Simulation summary

| Compound | Symmetry | Case | measured | Method | Remark | Atomic volume [Å^3/atom] |
|---|---|---|---|---|---|---|
| Ag3BiSe4 | #121 | - | - | vdW-DF-cx | - | 28.8 |
| Ba2MnTeO6 | Fm-3m | - | volume = 13.91 Å³/atom (diffraction) | vdW-DF2 | not the ground state | 15.0 |
| MoCo2Au2 | #164 | - | - | r2SCAN | - | 14.9 |
| Y2CrN | R-3m | +3% biaxial strain in the (0001) plane | - | HSE12s | - | 22.0 |
| BaMgAg2Te2F2 | #99 | - | - | r2SCAN | - | 22.0 |
| LaYPt2 | #38 | -0.8% biaxial strain in the (001) plane | - | r²SCAN+SOC | - | 23.5 |
| Rh2ZnAl | #123 | - | - | MS-PBEl | - | 13.3 |
| CaLu2Ru | P4/mmm | - | - | PBEsol | - | 25.5 |
| LiTaO2 | P63/mmc | - | - | LDA | - | 9.2 |
| Ag2HgGeS2Te2 | #5 | - | - | r2SCAN | - | 27.1 |
| Hf2ZrCo3Zn3In3 | #44 | - | - | PBEsol | - | 15.7 |
| ordered Na0.5K1.5S | #115 | - | - | MACE-MPA-0 (machine-learned potential) | - | 32.0 |